Calculated properties

When SnZn2Se2Te (P-3m1) is calculated with SevenNet-l3i5 (machine-learned potential) (remark: without LO-TO splitting), the highest phonon wavenumber at q = 0 (without LO–TO splitting) is 133 cm⁻¹.
When Li2LuInO4 (I-4m2) (in the unit cell of Li2ScInO4) is calculated with r2SCAN (remark: without LO-TO splitting), the highest phonon wavenumber at q = 0 (without LO–TO splitting) is 613 cm⁻¹.
When beta-H2CdO2 is calculated with PBE+D3(BJ) (remark: without LO-TO splitting), the highest phonon wavenumber at q = 0 (without LO–TO splitting) is 3684 cm⁻¹. Experimentally, it has a highest zone-centre phonon of 3607 cm⁻¹ (powder, infrared absorption).
When KHgAs (P63mc) is calculated with PBEsol (remark: without LO-TO splitting), the highest phonon wavenumber at q = 0 (without LO–TO splitting) is 147 cm⁻¹.
When NbW (Cmmm) ([010] axis strained uniaxially by -0.75%) is calculated with PBEsol (remark: without LO-TO splitting), the highest phonon wavenumber at q = 0 (without LO–TO splitting) is 236 cm⁻¹.
We ran PBEsol on GaAlP2 (Pmn21) (+3% equibiaxial strain in (001)) (remark: without LO-TO splitting) and found that its highest phonon wavenumber at q = 0 (without LO–TO splitting) is 420 cm⁻¹.
When Zn3Ga2O6 (R3m) is calculated with MACE-MPA-0 (machine-learned potential) (remark: without LO-TO splitting), the highest phonon wavenumber at q = 0 (without LO–TO splitting) is 614 cm⁻¹.
When a 2D slab of NiO is calculated with PBEsol (remark: without LO-TO splitting), the highest phonon wavenumber at q = 0 (without LO–TO splitting) is 598 cm⁻¹.
We ran PBEsol on SnSiC2 (P3m1) (-0.75% equibiaxial strain in (0001)) (remark: without LO-TO splitting) and found that its highest phonon wavenumber at q = 0 (without LO–TO splitting) is 801 cm⁻¹.
We ran BLYP on HfSiO4 (Cmmm) (remark: without LO-TO splitting) and found that its highest phonon wavenumber at q = 0 (without LO–TO splitting) is 815 cm⁻¹. In experiments on HfSiO4 (I41/amd), the highest zone-centre phonon is 1022 cm⁻¹ (powder, Raman spectroscopy).
When elpasolite Cs2NaLaCl6 (Fm-3m) is calculated with PBEsol (remark: without LO-TO splitting), the highest phonon wavenumber at q = 0 (without LO–TO splitting) is 278 cm⁻¹.
When Ag2GaVTe4 (I-4) is calculated with PET-OMat-S (machine-learned potential) (remark: without LO-TO splitting), the highest phonon wavenumber at q = 0 (without LO–TO splitting) is 242 cm⁻¹.